Simulation summary

Formula	Space group	Functional	Average volume per atom [A^3/atom]	lab value
SiC	P21/c	r²SCAN	10.6	SiC (R3m): volume = 10.35 Å³/atom (diffraction)
Ti$_{12}$Tl$_5$C$_8$	P$\bar{6}$m2, #187	r²SCAN	14.0	-
Mg2Ge	Pnma	r²SCAN	19.9	-
In16Sn16O55Se	Cmm2	r²SCAN	12.4	-
Sc2Pt2SnTe	P-4m2	r2SCAN+rVV10	21.4	-
Al8Sn5N8	P3m1	r²SCAN	14.3	-
Ru2TiAl	I4/mmm	r²SCAN	13.8	-
Ti4TaC2N3	Immm	r²SCAN	10.0	-
SrLa$_2$Y$_4$NiBi$_5$S$_2$	R3m, #160	r2SCAN+rVV10	28.8	-
MgSeO$_3$·2H$_2$O	P2$_1$/c, #14	r²SCAN	9.7	-
AgCuAl$_2$S$_4$	I$\bar{4}$, #82	r²SCAN	19.7	-
WRe3Fe4P4	Pmc21	r²SCAN	11.7	-
scheelite-type YVO$_4$	-	r²SCAN	11.8	YVO4 (I41/amd): volume = 13.28 Å³/atom (diffraction)
RbScO$_2$	Pna2$_1$, #33	r²SCAN	19.4	RbScO2 (P63/mmc): volume = 14.63 Å³/atom (diffraction)
LiHf6Zr10O29N	P1	r²SCAN	12.0	-
Ba$_2$La$_2$ThSb$_3$S$_2$	I4/mmm, #139	r2SCAN+rVV10	33.3	-